* hexagonal Sb<sub>2</sub>Te, +0.8% uniaxial strain along [1-100]: r2SCAN+D3(BJ) length of lattice vector a 4.330 Å, cell length c 17.70 Å, ρ<sub>calc</sub> 6.466 g/cm^3, mean nearest-neighbour distance 2.980 Å, distance from tellurium to the closest atom in its first coordination shell 3.003 Å, d<sub>max</sub> from Te to its first coordination shell 3.168 Å; vs observed: unstrained Sb2Te (P-3m1): a = 4.272, c = 17.633 Å
* GeMgZn [F-43m]: PET-OMAD-S (machine-learned potential) bulk modulus K 56 GPa
* Al<sub>3</sub>As<sub>5</sub>BGa [R3m], -2.25% biaxial strain in the (0001) plane, other dimensions held: r2SCAN+D3(BJ)-ATM theoretical energy band gap 0.6 eV
* MgCd3HgSe5 [R3m]: PBEsol V/N 28 Å³/atom
* MoSe<sub>3</sub>TeZr [P3m1]: r2SCAN+rVV10 V/N 24 Å³/atom
* Ti2PtNiGe2 [R3m], +2% uniaxial strain along [0001]: SevenNet-l3i5 (machine-learned potential) V/N 16 Å³/atom
* CdMg<sub>2</sub>S<sub>4</sub>Zn [Amm2]: AM05 V/N 22 Å³/atom
* SSeSn<sub>3</sub>Te [C2]: N12 (remark: doubtful: the cells may differ in a second way, such as a distortion that only some of them made, so their differences needn't come from the stated change) V/N 28 Å³/atom
* AgCa<sub>2</sub>Pt<sub>3</sub> [R-3m]: r2SCAN V/N 19 Å³/atom
* Ag2O3 [Fdd2]: LDA V/N 12 Å³/atom; vs observed: volume = 12.36 Å³/atom (diffraction)
* Ta2MoSi6 [C222]: PBEsol (remark: without LO-TO splitting) ω<sub>max</sub>(Γ) 424 cm^-1
* AlGa<sub>3</sub>InSb<sub>5</sub> [Imm2]: PET-OMat-S (machine-learned potential) V/N 31 Å³/atom
* La2InSi [Amm2]: r2SCAN electron-phonon coupling strength λ 0.558, conduction-electron mean free path at 300 K 2.274 nm
* GeSc<sub>2</sub>Te<sub>4</sub> [R-3m], +1.5% biaxial strain in the (0001) plane, other dimensions held: r2SCAN+rVV10 theoretical minimum vertical band gap 1.182 eV
* CsCdYF6 [P312]: r2SCAN+D3(BJ)-ATM+SOC average electron effective mass 0.64 m0
* Mg<sub>2</sub>O<sub>8</sub>SnWZn<sub>2</sub> [C2/m]: r2SCAN+rVV10 V/N 11 Å³/atom
* ordered Al<sub>0.5</sub>In<sub>0.5</sub>F<sub>2</sub> [C2/c]: PBEsol (remark: doubtful) hole conductivity effective mass (directional harmonic mean) 1.530 m0
* BaCaSr<sub>4</sub> [P4/mmm]: SCAN+rVV10 DOS near E<sub>F</sub> (about ±0.2 eV) 1.214 states/eV per atom
* HfTaGe4 [C2/m]: PBEsol lowest zone-center optical phonon frequency (negative if imaginary) 105.1 cm^-1
* IrLiSe2 [R-3m, no. 166], +3% (11-20) biaxial strain, out-of-plane dimension fixed: PBEsol (remark: doubtful) mean electronic dielectric constant ε<sub>∞</sub> 13.90, orientationally averaged refractive index in the long-wavelength limit 3.728
* AgSn2 [Fm-3m], -1.6% biaxial strain in the (111) plane: WC theoretical energy band gap 0.0 eV
* magnesium fluoride [Pa-3], at 4 GPa: HSE06 theoretical minimum vertical band gap 9.698 eV; vs observed: MgF2 (P42/mnm) at ambient pressure: band gap = 12.4 eV (reflectance)
* Mg2Sc4Pd3Zn3 [Imm2]: r2SCAN V/N 18 Å³/atom
* Ag<sub>2</sub>AlInMgSr [C2/m]: r2SCAN+D4 DOS near E<sub>F</sub> (about ±0.4 eV) 0.377 states/eV per atom, formation energy referenced to the P-3m1 phases of SrMgAg<sub>2</sub>In<sub>2</sub> and SrMgAg<sub>2</sub>Al<sub>2</sub> 0.142 meV per atom
* AsBiSb<sub>2</sub>Sc<sub>4</sub> [P2/m]: LDA DOS near E<sub>F</sub> (about ±0.2 eV) 0.197 states/eV per atom
* 3C-silicon carbide [F-43m], +4.5% biaxial strain in the (111) plane, other dimensions held: GFN1-xTB (tight binding) theoretical minimum vertical band gap 3.562 eV; vs observed: unstrained SiC (3C, F-43m): smallest direct gap = 6.0 eV (298 K)
* Ag<sub>4</sub>PdRh [Pmmm]: PBEsol V/N 16 Å³/atom
* H<sub>6</sub>InNaRu [P312]: MACE-MPA-0 (machine-learned potential) modulus of rigidity (Hill average) 23.69 GPa, Hill-averaged Young's modulus 62.35 GPa, elastic tensor component C<sub>11</sub> 141.7 GPa, elastic tensor component C<sub>12</sub> 75.67 GPa, elastic tensor component C<sub>13</sub> 20.83 GPa, elastic tensor component C<sub>33</sub> 61.51 GPa
* CrNb<sub>7</sub> [Cmmm]: HSE06 (remark: without LO-TO splitting) ω<sub>max</sub>(Γ) 242 cm^-1
* As<sub>2</sub>Cd<sub>2</sub>GePSbSi [P1]: PBEsol (remark: doubtful: the gap is so narrow that the bands may be inverted) hole conductivity effective mass (directional harmonic mean) 0.069 m0
* Ta4SiC2Sb [P-6m2]: PBEsol lowest zone-center optical phonon frequency (negative if imaginary) 73.13 cm^-1, phonon-limited in-plane resistivity ρ<sub>ab</sub> at 300 K 35.25 μΩ-cm, ρ<sub>c</sub> (phonon-limited, 300 K) 34.02 μΩ-cm, electron-phonon coupling strength λ 0.608, conduction-electron mean free path at 300 K 4.233 nm
* AlAs<sub>2</sub>Ga<sub>2</sub>P [I-4m2], +3% uniaxial strain along [100], other dimensions held: GFN1-xTB (tight binding) E<sub>strained</sub> − E<sub>unstrained</sub> 6.556 meV per atom, uniaxial stress σ (positive in tension) 3.007 GPa